Calculations on NiPtCoFe (Pmmm) (+0.75% [010] uniaxial strain) with RPBE yield a D(E) averaged from about 0.2 eV below to about 0.2 eV above EF of 0.673 states/eV per atom, a spin polarization P close to the Fermi level of -43.75 % and a maximum local spin moment of 2.897 Bohr magnetons.
When CoScSi (Pnma) is measured, a = 6.401 Å (powder, Guinier X-ray diffraction, on the paper's own axes). Calculations on CoScSi (Pnma) with PBE yield an a of 6.443 angstrom, a unit-cell parameter b of 3.991 angstrom and a c-axis lattice parameter of 6.834 angstrom.
With SCAN, we obtain for ordered PbSi0.5Ge1.5 (P3m1) (under biaxial strain of +2% in the (0001) plane) a D(E) averaged from about 0.2 eV below to about 0.2 eV above EF of 0.165 states/eV per atom.
Calculations on ZnK6Se4 (P6_3mc) (under biaxial strain of +0.75% in the (0001) plane) with r2SCAN yield an electron effective mass of 0.32 mₑ.
In the lab, AlN (P63mc) shows a band gap of 5.9 eV. Calculations on AlN (Fm-3m) with PBE+rVV10L yield a calculated bandgap of 4.4 eV.
Calculations on ReMoSe4 (P-6m2) (cell parameters taken from MoReS4) with vdW-DF yield a calculated bandgap of 0.0 eV.
With r2SCAN+D3(BJ), we obtain for MoWTaS6 (P3m1) a calculated bandgap of 0.0 eV.
Calculations on Ge3Si2 (R3m) with Tersoff (force field) yield a V/N of 22 Å³ per atom.
With PBE, we obtain for a free-standing 2D crystal of ordered GaSe0.5S0.5 (+1% uniaxial strain along the shortest lattice vector) (remark: doubtful) a hole conductivity effective mass (directional harmonic mean) of 2.118 mₑ.
Calculations on NbTaO5 (Pm) (under biaxial strain of -1.2% in the (001) plane) with PBEsol yield an E_strain of 4.987 meV atom⁻¹ and a ⟨σ∥⟩ (tension positive) of -4.684 GPa.
Calculations on Ag2MnLa (P4/mmm) with LDA (remark: doubtful: it includes the strain energy of another functional's geometry) yield an enthalpy of formation of 0.2 eV/atom.
Calculations on MoZrHf2N4 (P2/m) with optB86b-vdW (remark: doubtful: it includes the strain energy of another functional's geometry) yield an enthalpy of formation of -1.6 eV/atom.
Calculations on GaSc3O6 (R3) (cell parameters taken from In3GaO6) with PBE0 yield a calculated bandgap of 6.2 eV.
With SevenNet-0 (machine-learned potential), we obtain for Hf2GeO6 (P-3m1) an arithmetic mean of the Voigt and Reuss shear moduli of 88.85 GPa, a polycrystalline Young's modulus (Hill) of 233.4 GPa, an elastic stiffness constant C11 of 321.1 GPa, an elastic stiffness constant C12 of 139.5 GPa, an elastic stiffness constant C13 of 169.7 GPa and an elastic stiffness constant C33 of 279.6 GPa.
With vdW-DF-cx, we obtain for WMoS2Te2 (Pm) (-1.6% uniaxial strain along [010]) a D(E) averaged from about 0.4 eV below to about 0.4 eV above EF of 0.330 states/eV per atom.
Calculations on ordered Hf0.5Zr0.5O2 (Pc) (pressure: 16 GPa) with GW (G0W0 from PBE) yield a calculated bandgap of 6.0 eV.
Calculations on NaCuO2 (P4/mmm) with PBE yield an enthalpy of formation of -0.7 eV/atom.
With PBEsol, we obtain for Fe2NF (R3m) a net magnetic moment μ of 0.8 μ_B/atom.
With MACE-MPA-0 (machine-learned potential), we obtain for CoPdNi2Si8 (Cm) (-0.8% biaxial strain in the (001) plane) a V/N of 14 Å³ per atom.
Calculations on ordered Hf0.5Zr0.5Si (P2_1/c) (-3% [001] uniaxial strain) with PBEsol yield a V/N of 17 Å³ per atom.
Calculations on perovskite cesium cadmium fluoride (+2.4% shear, axes [001] and [110]) with HSE06@PBE yield a calculated Eg^dir of 6.296 eV.
In the lab, unstrained Al2O3 (θ, C2/m) shows a band gap of 7.4 eV. With PBE+D3, we obtain for θ-Al2O3 (C2/m) (-3% biaxial strain in the (001) plane, other dimensions held) a calculated bandgap of 5.1 eV.
Calculations on PbHfBa2O6 (P4/mmm) with PBE yield a density ρ of 8.117 g/cm^3, a ⟨dNN⟩ of 2.278 angstrom, an a of 6.020 angstrom, a c-axis lattice parameter of 4.269 angstrom and an average nearest-neighbor distance at the 6-coordinate Hf site of 2.092 angstrom.
Calculations on CuO (copper(II) oxide) (P4_2/mmc) with PBE yield a D(E) averaged from about 0.2 eV below to about 0.2 eV above EF of 0.549 states/eV per atom and an avg. Fermi velocity vF of 3.020 10⁵ m/s.
With PBE, we obtain for Pt3CoFe4 (I4/mmm) (+2.4% equibiaxial strain in (001), other strain components zero) (remark: doubtful) an E_strain of 18.40 meV atom⁻¹.
Calculations on Ge2N2O (Cmc2_1) with PBEsol (remark: doubtful) yield a ⟨dNN⟩ of 1.790 angstrom.
With revPBE, we obtain for Ni3PtSi4 (Pm) (pressure: 2.5 GPa) a D(E) averaged from about 0.2 eV below to about 0.2 eV above EF of 0.292 states/eV per atom.
Calculations on Sn2Cd2S3Se (Cm) with PBEsol yield an enthalpy of formation of -0.5 eV/atom.
Calculations on TeMoO6 (P4mm) with SevenNet-l3i5 (machine-learned potential) yield an elastic stiffness constant C44 of 59.31 GPa, a polycrystalline Poisson's ratio ν (Hill average) of 0.218, a polycrystalline longitudinal elastic wave velocity vl of 7.736 km/s, a polycrystalline shear wave velocity of 4.643 km/s and an elastic-constant Debye temperature TD of 630.1 K.
Calculations on AlCo2VO6 (R3) with PBE (remark: doubtful) yield a net magnetic moment μ of 0.2 μ_B/atom.
Calculations on Cd2YGe2 (P-3m1) (cell parameters taken from YAl2Ge2) with r2SCAN yield a D(E) averaged from about 0.2 eV below to about 0.2 eV above EF of 0.302 states/eV per atom.
With PBEsol, we obtain for LaAgV2O6 (P4/mmm) a D(E) averaged from about 0.2 eV below to about 0.2 eV above EF of 0.289 states/eV per atom, a spin polarization P close to the Fermi level of 58.85 % and a maximum local spin moment of 1.008 Bohr magnetons.